PET-OMat-S (machine-learned potential) run on cubic Sr2Pb (Fm-3m) finished: volume = 44.3 Å³/atom; vs observed: Sr2Pb (Pnma): volume 38.47 Å³/atom (diffraction)
TASK run on orthorhombic BaZnO2 (Cmcm) finished: calculated band gap = 3.77 eV